DFT results

* Cs3NaTe (Pm-3m): HSE06 E_form -0.60 eV per atom
* Ba-Mg-Au-Zn compound BaMg2AuZn (I4mm, #107): PBEsol E_form -0.37 eV per atom
* Mo2AlRh (Cmmm): HSE06 E_form -0.23 eV per atom
* hafnium zirconium tantalum nitride (HfZr2TaN4) (P3m1, #156): PBEsol E_form -1.71 eV per atom
* Sr-Ca-Ag-Zn compound SrCa2Ag2Zn (C2/m, #12): r2SCAN E_form -0.22 eV per atom
* zirconium scandium carbide (Zr4Sc2C3) (C2/m, #12): r2SCAN+rVV10 E_form -0.72 eV per atom
* Ir-Pt-Cu-Al compound IrPtCu2Al4 (P3m1, #156): AM05 (remark: doubtful: it includes the strain energy of another functional's geometry) E_form -0.58 eV per atom
* Nb-Cu-Ga compound Nb4CuGa (I422, #97): r2SCAN E_form -0.14 eV per atom
* Cu-Ag-In compound CuAgIn4 (P4/mmm, #123): r2SCAN-L E_form -0.03 eV per atom
* Ba2AlVO6 (Fm-3m): r2SCAN E_form -3.06 eV per atom
* Ti3Ge (Cmcm): AM05 (remark: doubtful: it includes the strain energy of another functional's geometry) E_form -0.48 eV per atom
* BaSn3Te4 (Cmmm): PET-MAD-S 1.6 (machine-learned potential) E_form -0.70 eV per atom
* BaSrY2Se6 (Cm): r2SCAN E_form -1.97 eV per atom
* Zn-La compound Zn4La (I4/mmm, #139): MS1 E_form -0.28 eV per atom [lab value: Zn4La (Cmcm): formation enthalpy -162 kJ/mol (give or take 0.031, at 298 K, by solution calorimetry in tin)]
* ordered TaNi2Al1.5Ga1.5 (I4/mmm, #139): HSE06 E_form -0.50 eV per atom
* Zr3RhCu2Al3 (P-62m): PBEsol E_form -0.60 eV per atom
* Au-Cu compound Au3Cu (I4/mmm, #139): HSE06 E_form -0.04 eV per atom [lab value: Au3Cu (phase not stated): formation enthalpy -16.1 kJ/mol (298 K)]
* Ti-Mo-Rh-Co compound TiMoRh3Co3 (P-4m2, #115): PBEsol E_form -0.29 eV per atom
* In2AlBSb4 (P-42m): HSE06 (remark: doubtful: it includes the strain energy of another functional's geometry) E_form 0.05 eV per atom
* ZnIn2SiP4 (I-42m): MACE-MPA-0+D3(BJ) (machine-learned potential) E_form -0.22 eV per atom
* beryllium lead tin telluride (BePbSn2Te4) (P2/m, #10): PBEsol E_form -0.12 eV per atom
* magnesium lanthanum hafnium oxide (MgLa2HfO6) (R-3, #148): LAK (remark: doubtful: it includes the strain energy of another functional's geometry) E_form -3.73 eV per atom
* HfGe2Si3N8 (R-3m, #166): PET-OMat-S+D3(BJ) (machine-learned potential) E_form -0.81 eV per atom
* Ba6S5Te (C2/m, #12): SevenNet-0 (machine-learned potential) E_form -2.07 eV per atom
* KSbF6 (R-3): PBEsol E_form -2.55 eV per atom
* InBN2 (P-4m2, #115): PBEsol+D3 E_form -0.16 eV per atom
* Ti-Ni-Al compound TiNiAl2 (Cmcm, #63): BEEF-vdW E_form -0.50 eV per atom
* yttrium niobium germanide (YNbGe) (P4/nmm, #129): vdW-DF3-opt2 E_form -0.69 eV per atom
* Hg3S2Te (I-4m2, #119): PBEsol (remark: doubtful: two programs disagree under PBEsol) E_form -0.14 eV per atom
* WMo2Al (P42/mmc): r2SCAN E_form -0.20 eV per atom
* titanium niobium aluminum carbide (Ti2NbAlC2) (P3m1, #156): LDA (remark: doubtful: it includes the strain energy of another functional's geometry) E_form -0.81 eV per atom
* zirconium indium carbide (Zr2InC) (R3m, #160): HSE06 E_form -0.84 eV per atom